{"compound": "Ag2BiPO6", "space_group": "R3, rhombohedral", "method": "MS2", "remark": "doubtful: the average over energy may be far from the value at the Fermi level itself, and can even change the other way", "density of states within about 0.2 eV of the Fermi energy [states/eV per atom]": 0.156}
{"compound": "HfSc", "space_group": "Cmmm, orthorhombic", "method": "PET-OMat-S (machine-learned potential)", "cell volume per atom [A^3/atom]": 23.1}
{"compound": "Ga4P3As", "space_group": "Cm, monoclinic", "method": "SevenNet-0 (machine-learned potential)", "formation energy from the elements [eV atom⁻¹]": -0.41}
{"compound": "HfSiO4", "space_group": "F-43m, cubic", "method": "PBEsol", "crystal density [g cm⁻³]": 3.281, "⟨dNN⟩ [Å]": 1.672, "lattice parameter along the a axis [Å]": 8.182, "⟨d⟩ from the Hf site to its 4 NNs [Å]": 1.920, "experiment": "HfSiO4 (tetragonal, I41/amd): density = 7 g/cm³ (298 K)"}
{"compound": "cubic ScN", "method": "PBEsol", "ν_VRH": 0.190, "polycrystalline longitudinal elastic wave velocity vl [km s⁻¹]": 9.979, "isotropic aggregate VS [km s⁻¹]": 6.174, "Debye temperature from elastic constants [K]": 907.9, "experiment": "Debye temperature = 721 K"}
{"compound": "MgSiCSe", "space_group": "R3m, rhombohedral", "method": "MACE-MPA-0 (machine-learned potential)", "cell volume per atom [A^3/atom]": 18.8}
{"compound": "w-BN", "space_group": "P6_3mc, hexagonal", "system": "(11-20) biaxial strain, ε = +0.8%", "method": "GLLB-SC", "calculated electronic band gap [eV]": 7.68, "experiment": "unstrained BN (hexagonal, P63/mmc): band gap = 5.8 eV (direct)"}
{"compound": "YScGaN3", "space_group": "P3m1", "method": "PBE", "calculated direct band gap [eV]": 1.798}
{"compound": "V2WMoTe8", "space_group": "Pmm2, orthorhombic", "system": "(010) biaxial strain, ε = -0.75%", "method": "rev-vdW-DF2", "remark": "doubtful", "density of states within about 0.4 eV of the Fermi energy [states/eV per atom]": 0.549}
{"compound": "AlGaO3", "space_group": "R32, rhombohedral", "method": "LDA", "electron band mass [m_0]": 0.33}
{"compound": "HgPbO3", "space_group": "R32, rhombohedral", "system": "(0001) plane strained biaxially by +2%, remaining dimensions unchanged", "method": "r2SCAN", "strain-induced change in total energy [meV atom⁻¹]": 10.77, "average in-plane stress (σxx + σyy)/2 (tensile > 0) [GPa]": 6.001}
{"compound": "hexagonal Sb2Ge2Te5", "space_group": "P-3m1, trigonal", "method": "rev-vdW-DF2", "calculated direct band gap [eV]": 0.273, "experiment": "optical gap = 0.5 eV (hexagonal)"}
{"compound": "trigonal LiNbO3", "system": "-3% [1-100] uniaxial strain, lateral dimensions fixed", "method": "PBEsol", "lowest zone-centre optic mode frequency (negative when imaginary) [cm⁻¹]": 154.4, "mean clamped-ion dielectric constant": 5.497, "zero-frequency electronic refractive index (directional average)": 2.345, "experiment": "unstrained LiNbO3 (R3c): electronic permittivity = 4.5 (single crystal, at 1060 nm, square of refractive index at 1.06 um), refractive index = 2.29 (at 633 nm, zero field)"}
{"compound": "MoWTe4", "space_group": "C2/m, monoclinic", "method": "rVV10", "remark": "doubtful", "directional harmonic mean hole mass ⟨1/mh*⟩⁻¹ [m_0]": 1.446}
{"compound": "low cristobalite (SiO2)", "system": "(001) biaxial strain, ε = +1.2%", "method": "PBEsol", "lowest zone-centre optic mode frequency (negative when imaginary) [cm⁻¹]": 40.92, "mean clamped-ion dielectric constant": 2.218, "zero-frequency electronic refractive index (directional average)": 1.489, "double refraction (ne − no)": -0.006, "experiment": "unstrained SiO2 (P43212): electronic permittivity = 2.211 (in the basal plane); unstrained SiO2 (low-cristobalite, P41212): refractive index = 1.487 (at 589 nm, 298 K, synthetic, mean index, white light, immersion); unstrained SiO2 (β-cristobalite (low), P41212): size of the birefringence = 0.003 (at 589 nm)"}
{"compound": "Ga2SeS", "space_group": "P6_3mc, hexagonal", "system": "(0001) biaxial strain, ε = -0.5%", "method": "r2SCAN+D4", "cell volume per atom [A^3/atom]": 23.0}
{"compound": "BiTe", "space_group": "P-3m1, trigonal", "system": "at the lattice parameters of SbTe", "method": "HSE06", "remark": "doubtful: the gap is so narrow that the bands may be crossed or inverted", "calculated direct band gap [eV]": 0.066}
{"compound": "Pb2SbBr", "space_group": "P3m1, trigonal", "method": "PBEsol", "calculated electronic band gap [eV]": 0.38}
{"compound": "Ni3Ag4", "space_group": "I4/mmm, tetragonal", "method": "PBEsol", "cell volume per atom [A^3/atom]": 13.9}
{"compound": "CdTiO3", "space_group": "R3c, rhombohedral", "method": "PBEsol", "calculated direct band gap [eV]": 2.467, "experiment": "CdTiO3 (Pnma): band gap = 2.8 eV (powder, diffuse reflectance)"}
{"compound": "GeBi2Te4", "space_group": "R-3m", "system": "at 2 GPa", "method": "rVV10", "remark": "without LO-TO splitting", "highest optical phonon frequency at Γ [cm⁻¹]": 146, "experiment": "GeBi2Te4 (R-3m) at ambient pressure: highest zone-centre phonon = 159.8 cm⁻¹ (single crystal, 4 K, Raman scattering)"}
{"compound": "In2AlN3", "space_group": "Immm, orthorhombic", "method": "HSE06", "calculated direct band gap [eV]": 2.349}
{"compound": "Ca3PbF8", "space_group": "P4/mmm, tetragonal", "method": "r2SCAN", "cell volume per atom [A^3/atom]": 14.3}
{"compound": "LuAl3", "space_group": "Pm-3m, cubic", "system": "at the lattice parameters of ScAl3", "method": "PBE", "density of states within about 0.2 eV of the Fermi energy [states/eV per atom]": 0.309, "average electron speed at the Fermi level [10⁵ m/s]": 7.750, "isotropically averaged Drude plasma energy [eV]": 6.155, "direction-averaged resistivity scaling figure of merit (ρ0λ) [10⁻¹⁶ Ω m²]": 12.73}
{"compound": "Ge2Sc2STe4", "space_group": "Cm, monoclinic", "method": "PBE", "remark": "doubtful", "electron band mass [m_0]": 0.59}
{"compound": "Fe3Co2Mn", "space_group": "P-3m1, trigonal", "system": "(0001) biaxial strain, ε = +0.5%", "method": "revPBE", "density of states within about 0.2 eV of the Fermi energy [states/eV per atom]": 0.860, "spin polarization ratio near the Fermi energy [%]": 40.03, "largest on-site spin moment [μ_B]": 2.606}
{"compound": "Al8P7As", "space_group": "R3m, rhombohedral", "system": "(0001) biaxial strain, ε = +0.75%", "method": "PBE", "cell volume per atom [A^3/atom]": 21.4}
{"compound": "WTi3C4", "space_group": "R-3m, rhombohedral", "system": "(0001) biaxial strain, ε = +2%", "method": "PET-OMat-S (machine-learned potential)", "cell volume per atom [A^3/atom]": 10.5}
{"compound": "ZnSnS2", "space_group": "Pm", "method": "PBEsol", "bulk elastic modulus [GPa]": 45}
{"compound": "Cu3Zn3OS5", "space_group": "P3m1, trigonal", "system": "pressure: 2 GPa", "method": "PBE+D3(BJ)", "density of states within about 0.4 eV of the Fermi energy [states/eV per atom]": 0.231}
{"compound": "MnTaN2", "space_group": "P-6m2, hexagonal", "method": "PET-OMat-S (machine-learned potential)", "remark": "not the ground state", "lowest zone-centre optic mode frequency (negative when imaginary) [cm⁻¹]": -193.8}
{"compound": "B2NP", "space_group": "R3m, rhombohedral", "system": "(0001) biaxial strain, ε = -1.5%", "method": "PBE", "remark": "doubtful: the gap is so narrow that the bands may be crossed or inverted", "calculated direct band gap [eV]": 1.348}